rhombohedral LuSc3O6 (space group R3) was studied in DFT-PBEsol, where its volume equals 12 Å³/atom.

In the lab, Rb2SnCl6 (Fm-3m) shows a volume of 28.94 Å³/atom (diffraction). Within DFT-PBEsol, trigonal Rb2SnCl6 (space group P-3m1) is found to have a volume of 29 Å³/atom.

orthorhombic RuIr (space group Pmma) was studied in HSEsol, where its volume equals 13 Å³/atom.

Within rigid-ion Morse (force field), Sr4SiGeO8 (space group F222) is found to have a volume of 16 Å³/atom.

Within r2SCAN+D3(BJ), rhombohedral HfPt2Te6 (space group R-3) is found to have a volume of 29 Å³/atom.

Within DFT (r2SCAN), trigonal SrMgS2O8 (space group P-3m1) is found to have a volume of 13 Å³/atom.

orthorhombic VCr3B2 (space group Fmm2) was studied in DFT-PBEsol, where its volume equals 9 Å³/atom.

orthorhombic ScAuC2 (space group Amm2) was studied in DFT-PBEsol, where its volume equals 13 Å³/atom.

InAlS3 (space group Cmc21) was studied in SevenNet-l3i5+D3(BJ) (machine-learned potential), where its volume equals 22 Å³/atom.

TiMo5Si4 (space group P4/mmm) was studied in r2SCAN+D3(BJ)-ATM, where its volume equals 14 Å³/atom.

orthorhombic Y2CuAgSn (space group Amm2) was studied in DFT (LDA), where its volume equals 21 Å³/atom.

Within r2SCAN+D3(BJ)+SOC, trigonal Cu2HfAs2 (space group P-3m1) is found to have a volume of 17 Å³/atom.

Experimentally, Co2B (I4/mcm) has a volume of 8.85 Å³/atom (diffraction). Within HSEsol, Co2B (space group I4/mcm) is found to have a volume of 8 Å³/atom.

Within rVV10, HfTi2S4Se2 (space group P-3m1) is found to have a volume of 22 Å³/atom.

Within DFT (LDA), MgNbPt2 (space group P4/mmm) is found to have a volume of 15 Å³/atom.

Experimentally, unstrained MoP (P-6m2) has a volume of 14.35 Å³/atom (diffraction). Within BLYP, hexagonal MoP ((11-20) in-plane biaxial strain of +2%) is found to have a volume of 16 Å³/atom.

Within DFT-PBEsol, Nb11Os (space group Immm) (at 3 GPa) is found to have a volume of 17 Å³/atom.

Within DFT-PBEsol, rhombohedral Pb4MgS5 (space group R-3m) (P = 2 GPa) is found to have a volume of 23 Å³/atom.

Within SCAN+rVV10, tetragonal BeNaAgSiSe4 (space group I-4) is found to have a volume of 23 Å³/atom.

Within PET-OMat-S (machine-learned potential), monoclinic YAgSn2S4 (space group P2/m) (uniaxially strained by -2% along [001]) is found to have a volume of 23 Å³/atom.

rhombohedral Mg2Hg2Zn3Te7 (space group R3m) was studied in r2SCAN+rVV10, where its volume equals 31 Å³/atom.

Within DFT (r2SCAN), rhombohedral Al4PAs2Sb (space group R3m) (uniaxially strained by +3% along [0001]) is found to have a volume of 24 Å³/atom.

WS3 (space group P4/ncc) was studied in MS0, where its volume equals 26 Å³/atom.

Within mBEEF, Y3GeSe2 (space group C2/m) is found to have a volume of 25 Å³/atom.

Ir3Ga2Al (space group P4/mmm) (-0.75% biaxial strain in the (001) plane) was studied in SevenNet-0 (machine-learned potential), where its volume equals 14 Å³/atom.

Within DFT (r2SCAN), cubic TiCr2Mn (space group F-43m) is found to have a volume of 12 Å³/atom.

When PdSn2 (I41/acd) is measured, the volume is 21.37 Å³/atom (diffraction). PdSn2 (space group Fm-3m) was studied in DFT-PBEsol, where its volume equals 22 Å³/atom.

trigonal Cd3HgSTe3 (space group P3m1) was studied in DFT (LDA), where its volume equals 31 Å³/atom.

Within MS-PBEl, tetragonal TaTiGe (space group I4/mmm) is found to have a volume of 16 Å³/atom.

Within DFT-PBEsol, monoclinic Sc6BiSb3Te2 (space group C2) (remark: doubtful: it relaxed to a cell whose proportions differ from the given one's by over 8%) is found to have a volume of 25 Å³/atom.

Within SG4, SrPd2Ge2 (space group I4/mmm) is found to have a volume of 19 Å³/atom.

tetragonal Cu2SiO4 (space group I-42d) ((001) in-plane biaxial strain of -0.8%) was studied in hybrid DFT (HSE06), where its volume equals 11 Å³/atom.